Calculated properties

crystal, space group, system, method, remark, result, experimental value
PdAuSn8, #21, uniaxially strained by +3% along [010], LDA, -, lattice parameter a 6.350 angstrom; lattice parameter b 11.79 angstrom; lattice constant c 6.368 angstrom; ρ 8.732 g/cm3; avg. NN distance r_NN 2.780 angstrom; shortest Pd–neighbor distance in the first coordination shell 2.773 angstrom, -
K2NaAsCl6, Fm-3m, at 1 GPa, r2SCAN, -, lattice parameter a 10.16 angstrom; ρ 2.459 g/cm3; avg. NN distance r_NN 2.705 angstrom; shortest As–neighbor distance in the first coordination shell 2.462 angstrom; longest center-to-vertex distance in the As coordination polyhedron 2.462 angstrom; volumetric change -3.704 %, -
ZrMoS3Te, #156, -, PBE+D3(BJ), -, lattice parameter a 3.319 angstrom; lattice constant c 12.79 angstrom; ρ 5.592 g/cm3; avg. NN distance r_NN 2.541 angstrom, -
ordered Ta0.8Nb0.2C, #166, -, LDA, -, lattice parameter a 3.130 angstrom; lattice constant c 38.33 angstrom; ρ 13.44 g/cm3; avg. NN distance r_NN 2.210 angstrom; shortest C–neighbor distance in the first coordination shell 2.203 angstrom; longest center-to-vertex distance in the C coordination polyhedron 2.221 angstrom, -
Mn3Fe4Co, #12, uniaxially strained by -2% along [100], PBEsol, -, lattice parameter a 7.713 angstrom; lattice parameter b 5.609 angstrom; lattice constant c 5.536 angstrom; ρ 8.621 g/cm3; avg. NN distance r_NN 2.384 angstrom; shortest Fe–neighbor distance in the first coordination shell 2.384 angstrom, -
Mg5Zn, P2/m, -, PBEsol, -, lattice parameter a 5.326 angstrom; lattice parameter b 3.131 angstrom; lattice constant c 14.96 angstrom; ρ 2.489 g/cm3; avg. NN distance r_NN 2.921 angstrom; angle between the a and c axes of the conventional cell 91.93 deg, -
B2 CoFe, -, -, PBE, -, lattice parameter a 2.845 angstrom; ρ 8.279 g/cm3; avg. NN distance r_NN 2.464 angstrom, "a = 2.85 Å (simple cubic), density = 8.23 g/cm³ (wairauite, calculated from X-ray cell)"
TaWN2, Pmm2, -, r2SCAN, -, lattice parameter a 2.881 angstrom; lattice parameter b 8.699 angstrom; lattice constant c 5.011 angstrom; ρ 15.58 g/cm3; avg. NN distance r_NN 2.201 angstrom; shortest W–neighbor distance in the first coordination shell 2.191 angstrom, -
HfZr2TiSi4, #6, under biaxial strain of +1% in the (001) plane, PBE, -, lattice parameter a 5.291 angstrom; lattice parameter b 3.799 angstrom; lattice constant c 6.825 angstrom; ρ 6.310 g/cm3; avg. NN distance r_NN 2.589 angstrom; shortest Ti–neighbor distance in the first coordination shell 2.643 angstrom, -
vanadium trichloride, #148, under biaxial strain of +1.5% in the (0001) plane, rVV10, not the ground state, lattice parameter a 6.105 angstrom; lattice constant c 17.04 angstrom; ρ 2.849 g/cm3; avg. NN distance r_NN 2.400 angstrom; shortest Cl–neighbor distance in the first coordination shell 2.400 angstrom; longest center-to-vertex distance in the Cl coordination polyhedron 2.403 angstrom, "unstrained VCl3 (FeCl3 type, R-3): a = 6.01 Å (X-ray powder diffraction); unstrained VCl3 (R-3): density = 2.87 g/cm³ (X-ray density)"
Na9Sn4, #63, -, r2SCAN, -, lattice parameter a 5.388 angstrom; lattice parameter b 9.343 angstrom; lattice constant c 28.88 angstrom; ρ 3.115 g/cm3; avg. NN distance r_NN 3.120 angstrom, "a = 5.42, b = 9.39, c = 29.62 Å (diffraction, on the paper's own axes)"
Ir2Cu, #140, under biaxial strain of +2% in the (001) plane, PBEsol, -, lattice parameter a 6.239 angstrom; lattice constant c 4.237 angstrom; ρ 18.04 g/cm3; avg. NN distance r_NN 2.397 angstrom; shortest Ir–neighbor distance in the first coordination shell 2.537 angstrom; longest center-to-vertex distance in the Ir coordination polyhedron 2.829 angstrom, -
defect chalcopyrite zinc selenogallate, -, under biaxial strain of +2% in the (001) plane, PBEsol, -, lattice parameter a 5.615 angstrom; lattice constant c 10.65 angstrom; ρ 5.151 g/cm3; avg. NN distance r_NN 2.432 angstrom; shortest Se–neighbor distance in the first coordination shell 2.425 angstrom; longest center-to-vertex distance in the Se coordination polyhedron 2.468 angstrom, "unstrained ZnGa2Se4 (defect chalcopyrite, I-4): a = 5.496, c = 10.99 Å (298 K, structure uncertain), density = 5.21 g/cm³ (structure type marked uncertain)"
In2Ga2Al3P7, #119, -, PBEsol, -, lattice parameter a 3.940 angstrom; lattice constant c 39.04 angstrom; ρ 3.653 g/cm3; avg. NN distance r_NN 2.393 angstrom, -
TaWSe4, #187, under biaxial strain of +1.5% in the (0001) plane, PBE+D3(BJ), -, lattice parameter a 3.413 angstrom; lattice constant c 12.43 angstrom; ρ 9.012 g/cm3; avg. NN distance r_NN 2.576 angstrom; shortest Ta–neighbor distance in the first coordination shell 2.592 angstrom; longest center-to-vertex distance in the Ta coordination polyhedron 2.592 angstrom, "unstrained W0.50Ta0.50Se2 (alloy, CdCl2 type, R-3m): density = 8.999 g/cm³ (powder, X-ray density)"
ordered Sc0.5Al0.5N, #12, -, PBE, -, lattice parameter a 15.85 angstrom; lattice parameter b 3.051 angstrom; lattice constant c 5.322 angstrom; ρ 4.093 g/cm3; avg. NN distance r_NN 2.119 angstrom; angle between the a and c axes of the conventional cell 109.1 deg, -
In4AlP2As3, #119, -, PBEsol, -, lattice parameter a 4.183 angstrom; lattice constant c 29.60 angstrom; ρ 4.956 g/cm3; avg. NN distance r_NN 2.537 angstrom, -
Hf2Ti2CN3, #8, -, r2SCAN, -, lattice parameter a 10.31 angstrom; lattice parameter b 3.129 angstrom; lattice constant c 5.425 angstrom; ρ 9.764 g/cm3; avg. NN distance r_NN 2.185 angstrom; angle between the a and c axes of the conventional cell 100.1 deg, -
Sn4GeSi3, Pmm2, -2.4% biaxial strain in the (010) plane, r2SCAN, -, lattice parameter a 4.140 angstrom; lattice parameter b 4.341 angstrom; lattice constant c 11.81 angstrom; ρ 4.941 g/cm3; avg. NN distance r_NN 2.538 angstrom; shortest Sn–neighbor distance in the first coordination shell 2.562 angstrom, -
AuCuSn2, P-3m1, +2.4% uniaxial strain along [0001], PBEsol, -, lattice parameter a 4.196 angstrom; lattice constant c 5.363 angstrom; ρ 10.11 g/cm3; avg. NN distance r_NN 2.697 angstrom; shortest Cu–neighbor distance in the first coordination shell 2.682 angstrom; longest center-to-vertex distance in the Cu coordination polyhedron 2.713 angstrom, "unstrained AuCuSn2 (P-3m1): a = 4.26, c = 5.269 Å (single crystal, X-ray diffraction)"
Zn2FeO3F, #167, -, PBE+U, -, lattice parameter a 5.614 angstrom; lattice constant c 29.90 angstrom, -
ScZnAlC2, #115, pressure: 6 GPa, PBEsol, -, lattice parameter a 3.599 angstrom; lattice constant c 4.864 angstrom; ρ 4.253 g/cm3; avg. NN distance r_NN 2.171 angstrom; shortest Zn–neighbor distance in the first coordination shell 2.170 angstrom; longest center-to-vertex distance in the Zn coordination polyhedron 2.545 angstrom, -
Pt6Si5, P21/m, -2% uniaxial strain along [010], r2SCAN, -, lattice parameter a 6.240 angstrom; lattice parameter b 3.459 angstrom; lattice constant c 15.54 angstrom; ρ 13.00 g/cm3; avg. NN distance r_NN 2.397 angstrom; shortest Pt–neighbor distance in the first coordination shell 2.338 angstrom, unstrained Pt6Si5 (P21/m): density = 13.373 g/cm³ (X-ray)
W2MoSi6, C2/m, -4.5% biaxial strain in the (001) plane, PBE, -, lattice parameter a 8.123 angstrom; lattice parameter b 3.080 angstrom; lattice constant c 9.833 angstrom; ρ 9.144 g/cm3; avg. NN distance r_NN 2.525 angstrom; shortest Mo–neighbor distance in the first coordination shell 2.535 angstrom, -
ordered In0.5Ga0.5Te, #187, -, PBE+D3(BJ), -, lattice parameter a 4.182 angstrom; lattice constant c 17.11 angstrom; ρ 5.634 g/cm3; avg. NN distance r_NN 2.690 angstrom; shortest Te–neighbor distance in the first coordination shell 2.710 angstrom; longest center-to-vertex distance in the Te coordination polyhedron 2.825 angstrom, -
ordered Si1.5Ge1.5N4, #9, -, PBEsol, -, lattice parameter a 7.967 angstrom; lattice parameter b 13.87 angstrom; lattice constant c 5.792 angstrom; ρ 4.299 g/cm3; avg. NN distance r_NN 1.756 angstrom; angle between the a and c axes of the conventional cell 90.60 deg, -
TaNb2V2N5, #160, pressure: 2 GPa, PBE, -, lattice parameter a 3.037 angstrom; lattice constant c 37.29 angstrom; ρ 9.011 g/cm3; avg. NN distance r_NN 2.134 angstrom; shortest Ta–neighbor distance in the first coordination shell 2.168 angstrom; longest center-to-vertex distance in the Ta coordination polyhedron 2.171 angstrom, -
GeSb2SeTe3, #160, -, rev-vdW-DF2, -, lattice parameter a 4.218 angstrom; lattice constant c 40.74 angstrom; ρ 6.172 g/cm3; avg. NN distance r_NN 2.955 angstrom, -
In2AlAsBi2, #156, pressure: 2 GPa, PBEsol, -, lattice parameter a 4.449 angstrom; lattice constant c 10.90 angstrom; ρ 6.657 g/cm3; avg. NN distance r_NN 2.647 angstrom, -
In2GaAlAs4, #25, under biaxial strain of +3.6% in the (010) plane, PBEsol, -, lattice parameter a 4.303 angstrom; lattice parameter b 4.073 angstrom; lattice constant c 12.19 angstrom; ρ 4.866 g/cm3; avg. NN distance r_NN 2.560 angstrom; shortest Ga–neighbor distance in the first coordination shell 2.508 angstrom, -
NaSmS2, #123, under biaxial strain of -1.6% in the (001) plane, PBE, -, lattice parameter a 4.027 angstrom; lattice constant c 5.606 angstrom; ρ 4.338 g/cm3; avg. NN distance r_NN 2.803 angstrom; shortest Na–neighbor distance in the first coordination shell 2.803 angstrom; longest center-to-vertex distance in the Na coordination polyhedron 2.848 angstrom, -
Sn4C3Ge, P3m1, +1% uniaxial strain along [1-100], rev-vdW-DF2, -, lattice parameter a 3.732 angstrom; lattice constant c 12.70 angstrom; ρ 6.354 g/cm3; avg. NN distance r_NN 2.260 angstrom; shortest C–neighbor distance in the first coordination shell 2.207 angstrom; longest center-to-vertex distance in the C coordination polyhedron 2.259 angstrom, -